crystal, symmetry, functional, volume [Å3/atom], experimental value
aluminium antimonide, -, r2SCAN+rVV10, 29.2, volume 28.86 Å³/atom (diffraction)
Ba10GdY4Cu15O35, Pmmm, r²SCAN, 13.2, -
Ba4 O18 Sb3 Sr2 Y3, "P1, No. 1", r²SCAN, 14.7, -
cobalt orthoarsenate, "P2_1/c, No. 14", r2SCAN+U, 11.2, -
Cd1 Cu1 O4 V1, "Cmcm, No. 63", r²SCAN, 12.5, volume 12.72 Å³/atom (diffraction)
hexagonal strontium nickelate, -, r2SCAN+U, 11.9, -
TmMnGe, P-62m, r²SCAN, 19.1, volume 19.01 Å³/atom (diffraction)
NiMn2S4, Fd-3m, r²SCAN, 16.9, -
C1 Ti3, "Immm, No. 71", r²SCAN, 14.6, -
Y2W2O7, C2/m, r2SCAN+U+rVV10, 12.3, -
gadolinium ruthenate, "Fd-3m, No. 227", r²SCAN, 12.2, -
Be1 Si1 Ta2, "P2_1/m, No. 11", r²SCAN, 13.9, -
N2 Sn2 Th3, "C2/m, No. 12", r2SCAN+rVV10, 24.7, -
Ga2 La1 Pd2, "P4/nmm, No. 129", r²SCAN, 19.6, -
ZnCoFe4O8, R3m, HSE, 10.6, -
LuRuGe, P-62m, r²SCAN, 17.4, LuRuGe (Pnma): volume 17.81 Å³/atom (diffraction)